Calculations on a Sn substitutional on Al (Sn_{Al}) (site 1 of 5) in tetragonal Ti3Ru8Al5 (I4mm, no. 107) (1 in 10) with HSE yield a substitutional energy of 0.78 eV.
Calculations on the (11-20) surface of hexagonal CrRh3 (P-6m2, no. 187) (4.0 Å film) with HSE yield a N(E) within ~0.2 eV of EF of 0.683 states/eV per atom.
Calculations on the (010) surface of monoclinic SrTlO2Br (P21/m, no. 11) (6.5 Å film) with HSE03 yield a valence band maximum below the vacuum level of 6.06 eV.
With r²SCAN+D3(BJ), we obtain for an O substitutional on S (O_{S}) (site 1 of 4) in trigonal Hf4S4Se3Te (P3m1, no. 156) (1 in 12) (remark: doubtful) a substitutional energy of -2.05 eV.
Calculations on triclinic AgBSe2 (P-1, no. 2) with N12-SX yield a calculated minimum direct band gap of 1.841 eV and a direction-averaged hole mass mh (harmonic mean) of 0.709 m_0.
Calculations on a Se substitutional on S (Se_{S}) (site 2 of 2) in triclinic Ag2ZnSnS3Te (P1, no. 1) (1 in 15) with optB86b-vdW yield a calculated electronic gap between occupied and empty levels of 0.052 eV.
Calculations on the (100) surface of orthorhombic Sc3Ir2Cu (Cmmm, no. 65) (4.6 Å film) with GGA-PBEsol yield a N(E) within ~0.2 eV of EF of 0.841 states/eV per atom.
Calculations on Cl substituting for F in BaMgBiF (P4/nmm) (1 in 8) with optB88-vdW yield a calculated widest band gap in the vicinity of the Fermi level of 1.093 eV and a calculated electronic gap between occupied and empty levels of 1.093 eV. Experiment gives undoped BaMgBiF (LaOAgS-type (1111) tetragonal, P4/nmm) a band gap of 0.9 eV (powder, diffuse reflectance).
With GGA-PBEsol, we obtain for monoclinic CaAg2ZnF8 (C2/m, no. 12) a cell volume per atom of 14.3 Å³/atom.
Calculations on monoclinic LiFeSn2O6 (C2/c, no. 15) with PBEsol+DMFT (remark: not the ground state) yield a calculated bandgap energy of 2.94 eV.
Calculations on rhombohedral BaH2Ni3V2O10 (R-3m, no. 166) with HSE (remark: not the ground state) yield a calculated widest band gap in the vicinity of the Fermi level of 3.593 eV, a calculated electronic gap between occupied and empty levels of 3.593 eV and a maximum site-projected spin moment of 1.726 μB.
Calculations on neutral Au on the Hf site (Au_{Hf}) in cubic Hf3AuN (Pm-3m, no. 221) (40-atom cell, from the pure elements) with DFT-LDA (remark: doubtful: it includes the strain energy of another functional's geometry) yield an E_f of 2.82 eV.
Calculations on a neutral vacant Sn site (Va_{Sn}) in monoclinic CuSnBiSe3 (P21/m, no. 11) (24-atom cell, from the pure elements) with HSE (remark: doubtful: it includes the strain energy of another functional's geometry) yield an E_f of 0.93 eV.
Calculations on monoclinic Li10CuAgO8 (C2/m, no. 12) with GGA-PBEsol (remark: doubtful: two programs disagree under PBEsol) yield a direction-averaged hole mass mh (harmonic mean) of 3.937 m_0.
Calculations on a Cd substitutional on Zn (Cd_{Zn}) in trigonal Zn2Al7 (P-31m, no. 162) (1 in 6) with MACE-MPA-0 (machine-learned potential) yield a substitutional energy of 0.42 eV.
Calculations on monoclinic Li8TeSe3O16 (P2, no. 3) with GGA-PBEsol yield an average electron effective mass of 0.76 m_0.
Calculations on the (110) surface of Al2SiS (I-42d) (7.8 Å film) with GGA-PBEsol yield an electron affinity χ of 4.47 eV.
Calculations on a Pd substitutional on Rh (Pd_{Rh}) in tetragonal BaRhB (P4/nmm, no. 129) (1 in 8) with SOGGA11 yield a N(E) within ~0.4 eV of EF of 0.632 states/eV per atom.
With HSE12, we obtain for Mg4Ni3Cu (C2/m) a N(E) within ~0.4 eV of EF of 0.356 states/eV per atom.
Calculations on tetragonal BaCoGe (P4/nmm, no. 129) with SOGGA yield a N(E) within ~0.4 eV of EF of 0.797 states/eV per atom.
With r²SCAN, we obtain for a Ru substitutional on Rh (Ru_{Rh}) in tetragonal RhPd2 (I4/mmm, no. 139) (1 in 9) a unit cell dimension a of 2.735 Å, a unit-cell edge length c of 11.79 Å, an average bond length at the dopant site (12 nearest neighbors) of 2.725 Å and a change in cell volume per atom of 0.061 %.
With MS-PBEl, we obtain for tetragonal RuIrO4 (I41md, no. 109) a formation energy per atom of -0.78 eV atom⁻¹.
Calculations on a neutral vacant Hf site (Va_{Hf}) in trigonal Hf3Ni4Si2 (P31m, no. 157) (27-atom cell, from the pure elements) with GGA-PBEsol yield an E_f of 3.68 eV.
Calculations on an O substitutional on C (O_{C}) (site 3 of 4) in 8H-carborundum (3.12% O) with DD-RSH-CAM yield a calculated widest band gap in the vicinity of the Fermi level of 1.094 eV, a calculated electronic gap between occupied and empty levels of 1.094 eV, a cell spin magnetic moment of 0.000 μB and a maximum site-projected spin moment of 0.000 μB. When undoped SiC (8H, P63mc) is measured, the band gap is 2.86 eV (indirect, exciton gap).